Calculated properties

At the GGA-PBEsol level, RhCoCu4Al6 (P2/m) shows a formation energy per atom of -0.3 eV atom⁻¹.
At the GGA-PBE level, LaAlTa2O8 (P2, no. 3) (remark: doubtful) shows a me* of 2.84 m_e.
According to SevenNet-l3i5 (machine-learned potential), α-manganese(II) sulfide (Fm-3m, no. 225) (remark: not the ground state) has a bulk modulus B of 50 GPa. In the lab, MnS (Fm-3m) shows a bulk modulus of 72 GPa (alabandite, powder, isothermal, static compression).
At the HSE06@PBE level, Mg6Zn2Te7Se (Imm2, no. 44) (under biaxial strain of -2.25% in the (001) plane) shows a theoretical band-gap energy of 1.0 eV.
According to LDA, a sheet of MoS2 (-1.2% biaxial strain in its plane) has a reciprocal of the direction-averaged inverse hole effective mass of 0.587 m_e.
At the r²SCAN level, Pb4C3Ge (P-4m2, no. 115) (remark: doubtful: it includes the strain energy of another functional's geometry) shows a formation energy per atom of 1.2 eV atom⁻¹.
At the GGA-PBE level, Au2AsPO8 (C2) shows a me* of 3.12 m_e.
At the PET-OMAD-S (machine-learned potential) level, zinc-blende AlP (F-43m) (+0.8% uniaxial strain along [110]) shows a V/N of 21 A^3/atom.
At the LDA level, a nanosheet of Bi3SbTe6 (isotropic in-plane strain of +0.8%) shows an IP of 5.5 eV.
At the revTPSS level, Na5CoSO2 (P4/mmm, no. 123) (under biaxial strain of -1.5% in the (001) plane) shows a largest local spin magnetic moment μ_spin of 1.767 μ_B.
According to MS2, Nb6CoCu (Pm-3, no. 200) has a V/N of 16 A^3/atom.
According to PET-OMAD-S+D3(BJ) (machine-learned potential), Al4Se3S (P3m1, no. 156) (under biaxial strain of -1% in the (0001) plane) has a lowest zone-centre optic mode frequency (negative when imaginary) of 30.31 cm⁻¹.
At the PBE0 level, MoSSe (P-3m1, no. 164) shows a theoretical band-gap energy of 1.8 eV. Measurements on MoSSe (Janus 1H monolayer, P3m1) find an optical gap of 1.75 eV (monolayer, 77 K, photoluminescence).
According to Stillinger-Weber (force field), Hg3Zn3S5Se (P3m1, no. 156) has a lowest zone-centre optic mode frequency (negative when imaginary) of 29.23 cm⁻¹.
At the SevenNet-l3i5 (machine-learned potential) level, Co5Pd3 (Pm, no. 6) shows a formation energy per atom of 0.0 eV atom⁻¹.
At the MACE-MPA-0 (machine-learned potential) level, Au3Cu3Sn5In (P3m1) shows a formation energy per atom of -0.1 eV atom⁻¹.
At the GGA-PBEsol level, BaCu3Ru4O12 (Im-3) shows a mean density of states in a window of roughly ±0.4 eV centred on EF of 0.820 states/eV per atom and a largest local spin magnetic moment μ_spin of 0.000 μ_B.
According to r²SCAN, Na4Cu3FeF12 (Amm2) has a theoretical E_CBM − E_VBM over the mesh k-points only (may exceed the true Eg, taken as 0 if below 0.1 eV) of 0.00 eV.
At the LDA (VWN) level, MnFePt2 (I-4m2, no. 119) (-1% uniaxial strain parallel to [001]) shows a mean density of states in a window of roughly ±0.2 eV centred on EF of 0.820 states/eV per atom, an average band velocity magnitude at EF of 2.832 10⁵ m/s, a spin polarization near the Fermi level of 56.68 % and a largest local spin magnetic moment μ_spin of 3.353 μ_B.
At the RPBE level, alpha-quartz silicon dioxide (remark: doubtful: it includes the strain energy of another functional's geometry) shows an energy relative to the C2221 phase of 16.68 meV atom⁻¹.
At the WC level, a nanosheet of VSnS2Se2 (remark: doubtful) shows a net magnetic moment μ of 0.1 μ_B/atom.
At the LDA level, Ag2Li4BiSb (P4/nmm, no. 129) (-0.5% uniaxial strain parallel to [100]) shows a mean density of states in a window of roughly ±0.4 eV centred on EF of 0.168 states/eV per atom, an E_strain of 0.136 meV atom⁻¹ and a σ_uniaxial (tensile > 0) of -0.357 GPa.
At the r²SCAN+rVV10 level, TiS2 (P-3m1) (+2.4% uniaxial strain along [1-100]) shows a V/N of 20 A^3/atom. Measurements on unstrained TiS2 (P-3m1) find a volume of 19.14 Å³/atom (diffraction).
At the r²SCAN level, AgCuAl (C2/m, no. 12) (under biaxial strain of -1.5% in the (001) plane) shows a V/N of 14 A^3/atom.